Computed values

We ran vdW-DF3-opt2 on delafossite cuprous ferrite in R-3m (remark: without LO-TO splitting) and found that its highest-frequency Γ mode without LO–TO splitting is 672 cm⁻¹. Experiment gives it a highest zone-centre phonon of 692 cm⁻¹ (delafossite 3R rhombohedral, single crystal, 300 K, polarized micro-Raman).
We ran vdW-DF2 on spinel ZnGa2O4 in Fd-3m (remark: without LO-TO splitting) and found that its highest-frequency Γ mode without LO–TO splitting is 629 cm⁻¹. In the lab, it shows a highest zone-centre phonon of 706 cm⁻¹ (powder, Raman).
When scheelite-type calcium molybdate in I4_1/a is calculated with vdW-DF3-opt2 (remark: without LO-TO splitting), the highest-frequency Γ mode without LO–TO splitting is 866 cm⁻¹. When it is measured, the highest zone-centre phonon is 879 cm⁻¹ (spontaneous Raman).
We ran OFR2 on skutterudite cobalt triarsenide in Im-3 (remark: without LO-TO splitting) and found that its highest-frequency Γ mode without LO–TO splitting is 324 cm⁻¹.
When orthorhombic yttrium orthoferrite in Pnma is calculated with rev-vdW-DF2 (remark: without LO-TO splitting), the highest-frequency Γ mode without LO–TO splitting is 556 cm⁻¹.
We ran r²SCAN+rVV10 on zinc-blende aluminum phosphide in F-43m (remark: without LO-TO splitting) and found that its highest-frequency Γ mode without LO–TO splitting is 442 cm⁻¹. As measured, it has a zone-centre TO phonon of 54.5 meV (zincblende).
When NaCl-type lithium bromide is calculated with DFT (PBE) (remark: without LO-TO splitting), the highest-frequency Γ mode without LO–TO splitting is 141 cm⁻¹. As measured, LiBr (Fm-3m) has a highest zone-centre phonon of 170 cm⁻¹ (film, far-infrared transmission).
We ran PET-OMat, harmonic, on a structure that the potential relaxed and DFT didn't on wurtzite gallium nitride (remark: without LO-TO splitting) and found that its highest-frequency Γ mode without LO–TO splitting is 666 cm⁻¹. As measured, it has a highest zone-centre phonon of 692 cm⁻¹ (300 K, inelastic x-ray scattering).
When Rb2ZrF6 (rubidium hexafluorozirconate) in P-3m1 is calculated with vdW-DF2 (remark: without LO-TO splitting), the highest-frequency Γ mode without LO–TO splitting is 543 cm⁻¹.
When inverse spinel nickel ferrite in Imma is calculated with r²SCAN+U (remark: without LO-TO splitting), the highest-frequency Γ mode without LO–TO splitting is 701 cm⁻¹. In experiments on NiFe2O4 (alloy, Fd-3m), the highest zone-centre phonon is 705 cm⁻¹ (295 K, polarized Raman).
When rock-salt strontium selenide is calculated with DFT (PBEsol) (remark: without LO-TO splitting), the highest-frequency Γ mode without LO–TO splitting is 136 cm⁻¹. When it is measured, the zone-centre TO phonon is 141 cm⁻¹.
When 211 MAX phase AlCTa2 is calculated with AM05 (remark: without LO-TO splitting), the highest-frequency Γ mode without LO–TO splitting is 687 cm⁻¹.